First-principles data

Calculations on Li<sub>4</sub>Rh<sub>2</sub>HgPb intermetallic [#160] with MACE-MPA-0 (machine-learned potential) yield a volume of 16.3 Å³/atom. Calculations on Ru<sub>2</sub>CuAl<sub>6</sub> intermetallic [#12] (at 10 gigapascals) with PET-OMAD-S (machine-learned potential) yield a volume of 13.0 Å³/atom. Measurements on CdO (Fm-3m) find a volume of 12.94 Å³/atom (diffraction). With r²SCAN+D3(BJ), we obtain for B1 CdO a volume of 12.9 Å³/atom. With DFT-LDA, we obtain for IrAgNiAl9 [P4mm] a volume of 14.5 Å³/atom. As measured, unstrained Mo2N (I41/amd) has a volume of 11.76 Å³/atom (diffraction). With MACE-MPA-0 (machine-learned potential), we obtain for molybdenum nitride (Mo<sub>2</sub>N) [#141] (+0.75% [100] uniaxial strain) a volume of 12.3 Å³/atom. Calculations on Ba5OSe4 [I4/mmm] with SevenNet-l3i5 (machine-learned potential) yield a volume of 34.6 Å³/atom. Calculations on beryllium cadmium zinc telluride (BeCd<sub>4</sub>Zn<sub>3</sub>Te<sub>8</sub>) [#6] (under biaxial strain of -1% in the (100) plane) with DFT-LDA yield a volume of 28.7 Å³/atom. Calculations on titanium molybdenum nitride (TiMoN) [#109] with SevenNet-l3i5 (machine-learned potential) yield a volume of 12.2 Å³/atom. As measured, Al (Fm-3m) has a volume of 16.41 Å³/atom (diffraction). With SCAN, we obtain for Al a volume of 16.1 Å³/atom. With GGA-PBE, we obtain for ε-FeSi [#198] (under biaxial strain of +1% in the (111) plane) a volume of 11.2 Å³/atom. Calculations on HfTi<sub>2</sub>N<sub>2</sub>O [#107] with DFT-LDA yield a volume of 10.0 Å³/atom. As measured, Bi2O3 (P21/c) has a volume of 16.47 Å³/atom (diffraction). Calculations on α-Bi<sub>2</sub>O<sub>3</sub> [#14] with r²SCAN yield a volume of 16.6 Å³/atom. Calculations on vanadium bismuth oxide (V<sub>4</sub>Bi<sub>2</sub>O<sub>9</sub>) [#55] with PBE+U yield a volume of 14.5 Å³/atom. Calculations on barium titanium vanadium oxide (Ba<sub>2</sub>TiVO<sub>6</sub>) [#123] with GGA-PBEsol yield a volume of 12.2 Å³/atom. With PET-MAD-S 1.6 (machine-learned potential), we obtain for In2Ga2AsSb3 [Imm2] (at 0.5 GPa) a volume of 26.2 Å³/atom. With PET-MAD-S 1.6 (machine-learned potential), we obtain for NbBi intermetallic [#109] a volume of 23.1 Å³/atom.